Computed values

HSE gives the Ti-W-Al compound TiWAl₁₀ [P312, trigonal] (+1.5% biaxial strain in the (0001) plane) a calculated band gap of 0.00 eV.
BEEF-vdW predicts that the Ir-Cu-Pt compound Ir₄CuPt₃ [Fmm2, orthorhombic] has a calculated band gap of 0.00 eV.
HSE06+D3 predicts that C₇H₅P [Pc, monoclinic] has a calculated band gap of 3.80 eV.
GGA-PBEsol gives In3GaN4 [Pm-3m] a calculated band gap of 0.00 eV.
HSE06+D3 gives TiSn3SSe7 [P3m1] (+1.5% biaxial strain in the (0001) plane, other dimensions held) a calculated band gap of 0.91 eV.
LDA+U gives the magnesium vanadium oxide MgV₂O₅ [Cmcm, orthorhombic] a calculated band gap of 1.62 eV.
LC-ωPBE predicts that Ca2CuF8 [C2/m] (+3% biaxial strain in the (010) plane) has a calculated band gap of 6.43 eV.
HSE predicts that TlAlPAs [Cm] has a calculated band gap of 0.90 eV.
rVV10 gives C₁₂H₃₂N₂Se₉ [C2, monoclinic] a calculated band gap of 1.50 eV.
GW (G0W0 from HSE06) gives Rb5AgO2Te [P4/mmm] (on the lattice of Cs5AgO2Te) a calculated band gap of 2.62 eV.
r²SCAN0 predicts that F₂FeS₆ [P1̄, triclinic] (spins alternating (100) planes) has a calculated band gap of 3.39 eV.
MS-PBEl gives HfSTe [P3m1, trigonal] a calculated band gap of 0.00 eV.
GGA-PBEsol predicts that BaFeLaO₆Ta [Cm, monoclinic] has a calculated band gap of 0.00 eV.
HSE12 gives the Pd-Ag-Sn compound PdAgSn₆ [R3̄, rhombohedral] a calculated band gap of 0.00 eV.
AM05 predicts that the Mg-Zn-Al compound Mg₂ZnAl₂ [P2/m, monoclinic] has a calculated band gap of 0.00 eV.
HSE12s gives the hafnium nickel silicide Hf₂NiSi₂ [C2/m, monoclinic] (-2.4% biaxial strain in the (001) plane) a calculated band gap of 0.00 eV.
evGW0@r²SCAN predicts that As₂In₃P [I4̄m2, tetragonal] has a calculated band gap of 0.60 eV. As measured, As2In3P (alloy, F-43m) has a band gap of 0.7 eV (0 K, transmission edge and photoluminescence).
M06-SX gives GaAlBP3 [Cm] a calculated band gap of 1.58 eV.
GGA-PBEsol predicts that CoCu₂PtSn₂Zr₂ [P4̄m2, tetragonal] has a calculated band gap of 0.00 eV.
r²SCAN predicts that the Ca-Au-Ga compound CaAuGa [Pnma, orthorhombic] has a calculated band gap of 0.00 eV.
rMGGAC predicts that As₂Te₃ (arsenic(III) telluride) [Pnma, orthorhombic] has a calculated band gap of 0.46 eV. Experimentally, As2Te3 (amorphous) has an optical gap of 0.83 eV (300 K, liquid quenched).
SOGGA predicts that Hg3Zn5S5Se3 [P3m1] (+1% biaxial strain in the (0001) plane, other dimensions held) has a calculated band gap of 0.00 eV.
GGA-PBEsol gives the La-Bi compound LaBi₂ [Cmmm, orthorhombic] a calculated band gap of 0.00 eV.
r²SCAN+SOC gives the Zr-Ti-Cd-Ag compound Zr₄Ti₄CdAg₃ [I4mm, tetragonal] (on the lattice of Zr4Ti4CuAg3) a calculated band gap of 0.00 eV.